{"formula": "anti-CdCl2-type Cs2O", "sg": "#166", "lab value": "formation enthalpy -346 kJ/mol (hexagonal, 298 K)", "xc": "r2SCAN+rVV10", "E_form [eV atom⁻¹]": -1.20}
{"formula": "hexagonal YNiP", "sg": "#187", "xc": "r2SCAN meta-GGA", "mean atomic volume [Å³/atom]": 16.9}
{"formula": "orthorhombic K2Be3SiAs4", "sg": "#21", "xc": "HSE06 hybrid DFT", "computed E_g [eV]": 1.52}
{"formula": "monoclinic AcBiSb2O8", "sg": "#5", "xc": "r2SCAN meta-GGA", "density ρ [g/cm³]": 7.85, "cohesive energy [eV atom⁻¹]": 4.80}
{"formula": "K2Sn3S6", "sg": "C2/m", "xc": "r2SCAN+rVV10", "decomposition energy (negative if stable) [meV per atom]": 45}
{"formula": "orthorhombic RbSrSb", "sg": "#62", "xc": "HSE06+D3", "decomposition energy (negative if stable) [meV per atom]": -34}
{"formula": "KLiO", "sg": "Cmce", "xc": "a calculation of effective masses (r2SCAN on HSE06's structure, without spin-orbit coupling)", "⟨m_h*⟩ [mₑ]": 3.82, "DOS effective mass of electrons m_de [mₑ]": 0.48, "electron effective mass in the lightest direction [mₑ]": 0.38, "maximum directional electron effective mass [mₑ]": 0.55, "CB to CB+1 separation ΔE at the CBM k-point [eV]": 1.35, "m*_DOS,h [mₑ]": 15.74}
{"formula": "tetragonal Pb2PaO4Cl", "sg": "#123", "xc": "r2SCAN+rVV10", "density ρ [g/cm³]": 9.13, "decomposition energy (negative if stable) [meV per atom]": -52, "cohesive energy [eV atom⁻¹]": 5.74}
{"formula": "trigonal Zr3Nb6Ge2C7", "sg": "#164", "xc": "r2SCAN meta-GGA", "E_form [eV atom⁻¹]": -0.74}
{"formula": "monoclinic Si4OCl4", "sg": "#6", "xc": "r2SCAN+D4", "mean atomic volume [Å³/atom]": 24.4}
{"formula": "rhombohedral CsSnCl3", "sg": "#161", "xc": "r2SCAN+rVV10", "magnetic moment [μB per atom]": 0.00}
{"formula": "tetragonal CuAlSi2As4", "sg": "#82", "xc": "r2SCAN with spin-orbit coupling", "r²SCAN valence-band split-off gap Δ_so [eV]": 0.180, "r2SCAN spin splitting at the valence band maximum [meV]": 2, "valence-band-edge Rashba constant calculated with r²SCAN [eV Å]": 0.14, "uniaxial share of the spin texture around the valence band maximum, calculated with r2SCAN [%]": 50, "overall weight of one spin axis in the VB-edge spin texture with the r2SCAN meta-GGA [%]": 50}
{"formula": "IrSn2", "sg": "Fm-3m", "xc": "r2SCAN meta-GGA", "total solar absorptance of a smooth, flat surface [%]": 41, "LSPR quality factor −ε′/ε″ (λ = 633 nm)": 0.22, "optical reflectance for 633 nm light [%]": 49, "visible light transmittance of a film 10 nm thick [%]": 37, "polarised reflectance contrast ΔR at 633 nm [points]": 0, "imaginary part of the interband dielectric function averaged over 800–2500 nm": 22.3}
{"formula": "kotoite (Mg3(BO3)2)", "lab value": "static permittivity 7.2 (powder, microwave dielectric measurement)", "xc": "r2SCAN meta-GGA", "static dielectric constant κ": 7.1}
{"formula": "HoOCl", "sg": "P4/nmm", "lab value": "formation enthalpy -996.3 kJ/mol (powder, average of published experimental values)", "xc": "r2SCAN+D4", "E_form [eV atom⁻¹]": -3.53}
{"formula": "ScIrSn4", "sg": "I4/mcm", "xc": "r2SCAN meta-GGA", "magnetic moment [μB per atom]": 0.00}
{"formula": "rhombohedral Na2ZnAlH2", "sg": "#160", "xc": "r2SCAN meta-GGA", "magnetic moment [μB per atom]": 0.00}
{"formula": "K2Lu3O(PO4)3", "sg": "P63/m", "xc": "r2SCAN meta-GGA", "electronic dielectric constant": 3.02, "wavenumber of the lowest optical phonon at the Γ point [cm⁻¹]": 79, "highest phonon frequency at Γ with the non-analytical term correction [cm⁻¹]": 1184}
{"formula": "trigonal TiBe2B2", "sg": "#164", "xc": "r2SCAN meta-GGA", "logarithmically averaged phonon energy ħω_log [meV]": 45.4, "clean-limit London penetration depth (r2SCAN) [nm]": 35, "r2SCAN superconducting coherence length in the clean limit [nm]": 89, "relative spread of the superconducting gap Δ_k across the Fermi surface in r2SCAN [%]": 13, "electron–phonon coupling constant times mean square phonon energy in r2SCAN [meV²]": 1673}
{"formula": "cubic Tl3VO4", "sg": "#217", "xc": "r2SCAN+rVV10", "density ρ [g/cm³]": 8.15, "decomposition energy (negative if stable) [meV per atom]": 78, "cohesive energy [eV atom⁻¹]": 4.54}
{"formula": "trigonal SrCd2BrCl5", "sg": "#156", "xc": "r2SCAN+D3", "density ρ [g/cm³]": 3.82, "decomposition energy (negative if stable) [meV per atom]": 100}
{"formula": "monoclinic Ti2O3(OH)2·2H2O", "sg": "#11", "xc": "r2SCAN+rVV10", "mean atomic volume [Å³/atom]": 8.4}
{"formula": "rhombohedral LiBiO3", "sg": "#148", "xc": "r2SCAN meta-GGA", "density ρ [g/cm³]": 7.05, "decomposition energy (negative if stable) [meV per atom]": 47, "cohesive energy [eV atom⁻¹]": 3.77}
{"formula": "tetragonal SrHBr", "sg": "#129", "lab value": "volume 21.99 Å³/atom (diffraction)", "xc": "rev-vdW-DF2", "mean atomic volume [Å³/atom]": 21.4}